Calculated properties

According to DFT (PBEsol), IrPdSi2 (Pmm2) has a lowest zone-centre optic mode frequency (negative when imaginary) of 111.7 cm⁻¹.
At the WC level, Zn2InAl3O8 (R-3m) (at 4 GPa) shows a theoretical bandgap of 2.81 eV.
According to DFT (PBEsol), AlHf2Ni2 (P4/mbm) (ε_biax = -0.8% in the (001) plane) has a theoretical bandgap of 0.00 eV.
According to PET-OMat-S (machine-learned potential), AlIn2Sb3 (I-4m2) has an atomic volume of 34.3 Å^3/atom.
Experimentally, Au (Fm-3m) has a volume of 16.96 Å³/atom (diffraction). At the r2SCAN meta-GGA level, Au shows an atomic volume of 17.6 Å^3/atom.
According to SevenNet-l3i5 (machine-learned potential), AgAs2CaCo (I-4m2) (ε_biax = -1% in the (001) plane) has a strain energy of 0.931 meV atom⁻¹ and an average in-plane stress (σ_xx + σ_yy)/2 (tensile > 0) of -0.794 GPa.
At the r2SCAN meta-GGA level, Mo2Si10W3 (Fmmm) (shear strain of +3.6% between the [100] and [001] directions) shows a mean NN distance of 2.587 angstrom, a shortest Si nearest-neighbour distance of 2.573 angstrom and a longest Si–X distance (X = first-shell neighbor) of 2.634 angstrom.
At the DFT (PBE) level, GaAlSb2 (Cm) (+3.6% uniaxial strain along [100]) shows a directionally averaged hole effective mass (harmonic mean) of 0.097 m_0.
At the DFT (PBEsol) level, AlGaIn2O6 (R3) (under uniaxial strain of -1.5% in the [1-100] direction) shows an atomic volume of 10.6 Å^3/atom.
According to PET-OMat-S (machine-learned potential), CoMgO6Ti2 (R3) (under uniaxial strain of +2.4% in the [1-100] direction) has a strain energy of 3.971 meV atom⁻¹ and a tension-positive uniaxial stress of 4.998 GPa.
According to DFT (PBEsol), HfO4Ti (I-4m2) (under uniaxial strain of +2% in the [001] direction) has a strain energy of 1.819 meV atom⁻¹ and a tension-positive uniaxial stress of 2.492 GPa.
At the PET-OMat-S (machine-learned potential) level, Ag3Al5 (Amm2) (+0.75% uniaxial strain along [001]) shows an atomic volume of 16.9 Å^3/atom.